DFT results

| Compound | Symmetry | System | Method | Remark | ω_max(Γ) [cm^-1] | experimental value |
|---|---|---|---|---|---|---|
| V3W5 | Im-3m | - | r2SCAN meta-GGA | without LO-TO splitting | 302 | - |
| Ga4Se3S | P6_3mc, #186 | - | r2SCAN+D3(BJ) | without LO-TO splitting | 334 | Ga4Se3S (alloy, P-6m2): highest zone-centre phonon 324.9 cm⁻¹ (300 K, Raman scattering) |
| Li2AlGaI8 | C2, #5 | +1.5% uniaxial strain along [001] | r2SCAN meta-GGA | without LO-TO splitting | 340 | - |
| B4P2AsSb | Pmm2 | - | PET-OMAD-S (machine-learned potential) | without LO-TO splitting | 721 | - |
| AsSbSeTe2 | C2/m, #12 | - | r2SCAN+D3(BJ) | without LO-TO splitting | 204 | - |
| Ta4RhAu3 | I4/mmm, #139 | - | r2SCAN meta-GGA | without LO-TO splitting | 195 | - |
| L12 Fe3Pt | Pm-3m | -1.5% biaxial strain in the (111) plane | r2SCAN meta-GGA | without LO-TO splitting | 284 | - |
| ScGaAlN3 | Imm2 | - | DFT-LDA | without LO-TO splitting | 648 | - |
| AuAlS2 | P3m1, #156 | - | PET-OMat-S+D3(BJ) (machine-learned potential) | without LO-TO splitting | 456 | - |
| LaAuOS | Cmme, #67 | - | WC | without LO-TO splitting | 454 | - |
| Ca2LaY | P4mm, #99 | - | DFT (PBEsol) | without LO-TO splitting | 163 | - |
| Ir4As4Se3S | R3, #146 | - | HSE06 hybrid DFT | without LO-TO splitting | 371 | - |
| MgY2Zn | P4/mmm, #123 | - | vdW-DF2 | without LO-TO splitting | 208 | - |
| In2PtAg | P4/mmm, #123 | - | SevenNet-l3i5 (machine-learned potential) | doubtful: it relaxed to a cell whose proportions differ from the given one's by over 8%; without LO-TO splitting | 144 | - |
| K2SiGeH6 | Pm | - | MACE-MPA-0+D3(BJ) (machine-learned potential) | without LO-TO splitting | 1865 | - |
| NaAlAsH | P6_3mc, #186 | - | WC | without LO-TO splitting | 1616 | - |
| RbLaAu2Br6 | R3 | on the lattice of RbLaIn2Br6 | DFT (PBEsol) | without LO-TO splitting | 174 | - |
| CsRb2K2H5 | C2/m, #12 | - | r2SCAN meta-GGA | without LO-TO splitting | 733 | - |
| Cd2ZnTe3 | P3m1, #156 | +0.5% biaxial strain in the (0001) plane | r2SCAN meta-GGA | without LO-TO splitting | 178 | - |
| Nb2Ta | C2/m | +0.5% uniaxial strain along [100] | DFT (PBEsol) | doubtful: it relaxed to a cell whose proportions differ from the given one's by over 8%; without LO-TO splitting | 196 | - |
| Ca2SnGeSe4 | P2/m, #10 | -0.75% biaxial strain in the (001) plane | DFT (PBEsol) | without LO-TO splitting | 222 | - |
| wurtzite-derived Mg2PN3 | - | +1% uniaxial strain along [001], other dimensions held | DFT (PBEsol) | without LO-TO splitting | 979 | - |
| Au3Cu5 | Cmmm, #65 | +2.4% biaxial strain in the (001) plane, other dimensions held | r2SCAN meta-GGA | without LO-TO splitting | 178 | - |
| RbPbTlBr6 | P312, #149 | - | PET-OMAD-S (machine-learned potential) | without LO-TO splitting | 144 | - |
| CaPbF6 | Fm-3m, #225 | at 8 GPa | BLYP | without LO-TO splitting | 630 | - |
| In3Ga2As4Sb | R3m, #160 | +2% biaxial strain in the (0001) plane | BEEF-vdW | without LO-TO splitting | 236 | - |
| Hg2Zn2STe3 | Pm, #6 | - | PBEsol+D3 | without LO-TO splitting | 274 | - |
| PdTe2 | P-3m1, #164 | -2.25% uniaxial strain along [0001], other dimensions held | DFT-LDA | without LO-TO splitting | 192 | - |
| Co3GaAl2 | P4/mmm | - | HSEsol | without LO-TO splitting | 445 | - |
| cubic antiperovskite Ca3AuN | - | - | DFT (PBEsol) | without LO-TO splitting | 324 | - |
| Rh2Cu3 | R-3m, #166 | +1.5% biaxial strain in the (0001) plane | PET-MAD-S 1.6 (machine-learned potential) | without LO-TO splitting | 245 | - |
| CsRb2BiF6 | R3 | - | PBEsol+D3 | without LO-TO splitting | 445 | - |